Task: estimate the LDA result for MgCdZnO₃ (space group Cm) (uniaxial [001] strain of +3%).
Answer: strain energy E_s 1.667 meV per atom and longitudinal stress in uniaxial tension (+) or compression (−) 1.499 GPa

Q: What does PBE+D3(BJ) give for MgHgSeTe (space group R3m)?
A: The ΔH_f is -0.5 eV atom⁻¹.

Task: estimate the WC result for NaLiAl₂O₄ (space group Pc) (biaxially strained by +2% in the (100) plane).
Answer: hole effective mass (harmonic mean over directions) 2.646 m_e

Q: What does GGA-PBEsol give for V₃Al (space group Pm3̄n) (FM state)?
A: The net magnetic moment μ is 0.1 μB/atom.

Task: estimate the PET-MAD-S 1.6 (machine-learned potential) result for RbLiAu₂ (space group P4/mmm).
Answer: lowest optical-branch frequency at the BZ center (negative for an imaginary mode) 44.63 cm-1

Task: estimate the GGA-PBE result for Sr₂TiSnO₆ (space group P4/mmm) (remark: doubtful: it includes the strain energy of another functional's geometry).
Answer: ΔH_f -2.6 eV atom⁻¹

Experimentally, In2O3 (phase not stated) has a Young's modulus of 160.03 GPa (film, 298 K, crystallised by plasma bombardment at -800 V bias, on glass, 30 nm indentation depth, nanoindentation).
Task: estimate the GGA-PBE result for corundum-type In₂O₃.
Answer: G_VRH 59.31 GPa, Hill-averaged Young's modulus 157.2 GPa, c11 257.3 GPa, c12 133.0 GPa and c13 98.89 GPa

Task: estimate the SevenNet-l3i5 (machine-learned potential) result for K₂NiO₂ (space group I4/mmm) (biaxially strained by -3.6% in the (001) plane).
Answer: lowest optical-branch frequency at the BZ center (negative for an imaginary mode) 95.25 cm-1

Task: estimate the LDA result for AgInO₂ (space group P3m1).
Answer: near-Fermi-level density of states (DOS, window half-width ≈ 0.2 eV) 0.398 states/eV per atom and average electron speed at the Fermi level 1.312 10⁵ m/s

Q: What does GGA-PBEsol give for Cs2AgInCl6 double perovskite (space group Fm-3m)?
A: The m_e* is 0.26 m_e.

Q: What does GGA-PBEsol give for HfTa₂NbC₄ (space group I4/mmm)?
A: The ΔH_f is -0.8 eV atom⁻¹.

Task: estimate the r²SCAN result for MgGeNAs (space group P3m1).
Answer: mean atomic volume 18 Å^3/atom

Task: estimate the r²SCAN result for InAlGa₂N₃P (space group Pm) (biaxially strained by -2% in the (001) plane).
Answer: strain energy E_s 10.48 meV per atom and mean in-plane stress σ_∥ (positive = tensile) -5.946 GPa

Q: What does vdW-DF-cx give for zinc-blende GaSb (space group F-43m)?
A: The mean atomic volume is 30 Å^3/atom.

Task: estimate the r²SCAN result for NiRu (space group R3̄m).
Answer: near-Fermi-level density of states (DOS, window half-width ≈ 0.2 eV) 1.193 states/eV per atom and average electron speed at the Fermi level 4.024 10⁵ m/s

Task: estimate the GGA-PBEsol result for TbAg₂Ga (space group Fm3̄m) (uniaxial [001] strain of -0.8%).
Answer: mean atomic volume 19 Å^3/atom

Task: estimate the GGA-PBE result for Si₇C₃ (space group R3m) (biaxially strained by -1.5% in the (0001) plane).
Answer: c 44.48 Å, theoretical density 2.925 g/cm3, avg. NN distance r_NN 1.985 Å, shortest C–neighbor distance in the first coordination shell 1.895 Å, longest C bond length in the first coordination shell 1.949 Å and strain component in the direction normal to (0001) 0.885 %

Task: estimate the B3PW91 result for PbSnSSe (space group Pm) (biaxially strained by -2% in the (001) plane).
Answer: theoretical lowest direct bandgap 1.699 eV

Task: estimate the rev-vdW-DF2 result for FeOCl (space group P2/c) (+1% uniaxial strain along [100], other dimensions held).
Answer: avg. NN distance r_NN 2.056 Å, shortest Cl–neighbor distance in the first coordination shell 2.353 Å and longest Cl bond length in the first coordination shell 2.353 Å

Task: estimate the PET-OMAD-S (machine-learned potential) result for Sc5InN6 (space group P2/m) (-1% uniaxial strain along [010]).
Answer: mean atomic volume 11 Å^3/atom

Q: What does GGA-PBE give for Ta₂TiC₃ (space group P3̄m1) (uniaxial [0001] strain of -3.6%)?
A: The a-axis length is 3.169 Å, the c is 7.387 Å, the theoretical density is 11.52 g/cm3, the avg. NN distance r_NN is 2.199 Å, the shortest Ti–neighbor distance in the first coordination shell is 2.188 Å and the longest Ti bond length in the first coordination shell is 2.188 Å.

Task: estimate the SevenNet-l3i5+D3(BJ) (machine-learned potential) result for In₂AlP₃ (space group P3m1).
Answer: c44 29.27 GPa, polycrystalline Poisson's ratio ν (Hill average) 0.272, H_V (empirical estimate) 5.083 GPa, longitudinal sound velocity v_l (polycrystalline) 5.121 km/s, polycrystalline transverse sound velocity 2.867 km/s and θ_D from the mean sound velocity 331.1 K

Experimentally, unstrained LiGaO2 (Pna21) has a volume of 10.75 Å³/atom (diffraction).
Q: What does MACE-MPA-0+D3(BJ) (machine-learned potential) give for β-LiGaO₂ (uniaxial [010] strain of -0.5%)?
A: The mean atomic volume is 11 Å^3/atom.

Task: estimate the LDA result for PtNiGeSi (space group Pmn2₁) (biaxially strained by +2.4% in the (100) plane).
Answer: strain energy E_s 9.309 meV per atom and mean in-plane stress σ_∥ (positive = tensile) 4.217 GPa

Task: estimate the r²SCAN result for a sheet of GaS (isotropic in-plane strain of +2.4%).
Answer: electron affinity 3.9 eV

Task: estimate the GGA-PBE result for CdZnSeTe (space group P3m1) (remark: without LO-TO splitting).
Answer: highest-frequency Γ mode without LO–TO splitting 181 cm-1

Q: What does LDA give for BaCaW₂O₈ (space group I4̄) (biaxially strained by -1% in the (001) plane)?
A: The strain energy E_s is 1.329 meV per atom and the mean in-plane stress σ_∥ (positive = tensile) is -1.547 GPa.

Q: What does MACE-MPA-0 (machine-learned potential) give for Li₂SrTaNbO₇ (space group I4mm) (uniaxial [001] strain of -3%)?
A: The mean atomic volume is 12 Å^3/atom.

Task: estimate the LDA result for rutile NbO₂ (space group P4₂/mnm).
Answer: near-Fermi-level density of states (DOS, window half-width ≈ 0.2 eV) 0.494 states/eV per atom

In experiments on InS (orthorhombic, Pnnm), the band gap is 2.11 eV (single crystal, 10 K, optical absorption).
Task: estimate the LDA (VWN) result for InS (space group R3m).
Answer: theoretical band gap E_g 0.5 eV

Task: estimate the GFN1-xTB (tight binding) result for W₃MoS₇Se (space group P3m1) (uniaxial [11̄00] strain of -0.5%).
Answer: hole effective mass (harmonic mean over directions) 0.769 m_e, strain energy E_s 0.249 meV per atom and longitudinal stress in uniaxial tension (+) or compression (−) -0.921 GPa

Q: What does PBE+U give for Fe₂CoBO₅ (space group P1̄)?
A: The ΔH_f is -1.9 eV atom⁻¹.